DFT results

## AlB2-type HfB$_{2}$
PBE+SOC results
volume per atom: 9.9 A^3/atom
lab value: volume = 9.90 Å³/atom (diffraction)

## BaAlGeH (No. 156), at 4 gigapascals
PBEsol on HSE06 bands+SOC results
directionally averaged electron mobility at room temperature: 193.4 cm2/V·s
in-plane (basal) electron mobility at room temperature: 246.1 cm2/V·s
μ$_{e}$ along c at room temperature: 88.13 cm2/V·s
direction-averaged hole drift mobility at room temperature: 213.8 cm2/V·s
basal-plane μ$_{p}$ at room temperature: 264.4 cm2/V·s
out-of-plane (c-axis) hole mobility at room temperature: 112.5 cm2/V·s

## BeTe (No. 216)
DFT (PBEsol) results
hole effective mass (harmonic mean over directions): 0.277 m_0
G$_{Hill}$: 41.33 GPa
VRH-averaged elastic modulus E: 101.2 GPa
elastic stiffness c11: 101.6 GPa
elastic stiffness c12: 40.85 GPa
lab value: BeTe (F-43m): C11 = 89 GPa (film, Raman frequencies of folded acoustic phonons)

## Al2InN3 (P-3m1)
optB88-vdW results
calculated minimum vertical band gap: 2.602 eV